Calculations on Pt2Al3 (P-3m1) with r2SCAN yield an E_form of -1.09 eV atom⁻¹. As measured, Pt2Al3 (P-3m1) has a formation enthalpy of -475 kJ/mol (quoted from the de Boer and Pretorius compilations).
With DD-RSH-CAM, we obtain for B₁₀O₉N₄ (P6̄) a theoretical DD-RSH-CAM Eg(min. direct) − Eg(fundamental) of 0.00 eV.
Calculations on Sc4SiS2 (Cmcm) with r2SCAN yield a crystallographic density Dx of 3.35 g cm⁻³, a formation energy with respect to competing phases of 35 meV per atom, a cohesive energy per atom of 5.30 eV atom⁻¹ and a density of states at the Fermi level of 0.66 per eV per atom.
With HSEsol, we obtain for GdHg₁₆Be₃PSe₁₉ (P1) a crystallographic density Dx of 7.81 g cm⁻³ and a formation energy with respect to competing phases of 59 meV per atom.
Calculations on CdAl2SiAs4 (I-4) with r²SCAN+rVV10 yield a magnetization M of 0.00 μ_B/atom.
Calculations on Ba₃Ag₄ (C2/m) with r²SCAN+rVV10 yield an E_form of -0.24 eV atom⁻¹.
With r2SCAN, we obtain for a neutral N vacancy defect (Vac_N) in LiB₃N (P3̄m1) a net magnetic moment of the vacancy supercell relative to the pristine supercell of 1 μB.
Calculations on LaCo₂ (P6/mmm) with r2SCAN yield an average energy of a set of vacancies of 2.05 eV.